Calculated properties

(10-11)-oriented Zn₄AgAu₂ surface (space group R-3m, No. 166), thickness t = 7.4 Å
functional: HSE06
density of states within about 0.2 eV of the Fermi level: 0.274 states/eV per atom

Ti₆N₂O (space group P-31m, No. 162)
functional: r²SCAN+D3(BJ)-ATM
density of states within about 0.2 eV of the Fermi level: 0.738 states/eV per atom

(100)-oriented PdIr₂Si₂ surface (space group P4/mbm, No. 127), thickness t = 17.5 Å
functional: LDA
density of states within about 0.2 eV of the Fermi level: 0.422 states/eV per atom

(10-10)-oriented Al₃PtMg₃Ge₂ surface (space group P-62m, No. 189), thickness t = 5.8 Å
functional: HSE06
density of states within about 0.2 eV of the Fermi level: 0.204 states/eV per atom

Cu₂DySi₂ (space group I4/mmm, No. 139)
functional: HSE06
density of states within about 0.2 eV of the Fermi level: 0.879 states/eV per atom
spin polarisation near the Fermi level: -75.47 %
largest spin moment on one atom: 4.750 μB
measured: ordered moment = 8.2 μB (for Dy, neutron powder diffraction)

NiPtCo₄Fe₄ (space group Amm2, No. 38)
functional: r²SCAN
density of states within about 0.2 eV of the Fermi level: 0.747 states/eV per atom
spin polarisation near the Fermi level: -65.28 %
largest spin moment on one atom: 2.954 μB

AlZn₂PdY₄ (space group R-3m, No. 166)
functional: LDA
density of states within about 0.2 eV of the Fermi level: 0.669 states/eV per atom

RuW₄V₅, (101)-cut slab, thickness ≈ 9 Å, indexed as {510} in the underlying cubic cell
functional: MS-PBEl
density of states within about 0.2 eV of the Fermi level: 0.906 states/eV per atom

BaPdP (space group P-6m2), (11-20) surface, 10.4 Å film
functional: r²SCAN+SOC
density of states within about 0.2 eV of the Fermi level: 0.746 states/eV per atom

(110)-oriented NbY₄N₅ surface (space group I4, No. 79), thickness t = 15.8 Å
functional: LDA
density of states within about 0.2 eV of the Fermi level: 0.334 states/eV per atom

(100)-oriented YGeS surface (space group I4/mmm, No. 139), thickness t = 5.6 Å
functional: HISS
remark: doubtful
density of states within about 0.2 eV of the Fermi level: 0.288 states/eV per atom

(10-10)-oriented Rh₅Cr surface (space group P-62m, No. 189), thickness t = 4.0 Å
functional: optB88-vdW
density of states within about 0.2 eV of the Fermi level: 1.672 states/eV per atom
spin polarisation near the Fermi level: 16.90 %
largest spin moment on one atom: 2.136 μB

(010)-oriented Ga₂ZnSr₂ surface (space group C2/m, No. 12), thickness t = 7.1 Å
functional: PBEsol
density of states within about 0.2 eV of the Fermi level: 0.679 states/eV per atom

(0001)-oriented Mo₄Nb₅ surface (space group P-3m1, No. 164), thickness t = 8.3 Å
functional: r²SCAN+SOC
density of states within about 0.2 eV of the Fermi level: 0.797 states/eV per atom

SnInAu₂Ba, (100)-cut slab, thickness ≈ 9 Å, Ag substituted for the outermost Au
functional: PBEsol
remark: doubtful
density of states within about 0.2 eV of the Fermi level: 0.461 states/eV per atom

Ga₂MnS₄ (space group R3m, No. 160), 2D sheet, 1 monolayer
functional: LDA
density of states within about 0.2 eV of the Fermi level: 0.354 states/eV per atom
spin polarisation near the Fermi level: 3.64 %
largest spin moment on one atom: 3.809 μB